Calculated properties

NiAg in P4/mmm, No. 123
functional: GGA-PBE
magnetization M: 0.16 μB per atom

L10 NiPt in P4/mmm
functional: r2SCAN+rVV10
magnetization M: 0.64 μB per atom
lab value: Ni0.5Pt0.5 (alloy, Fm-3m): saturation moment per atom = 0.22 μB (average moment per atom)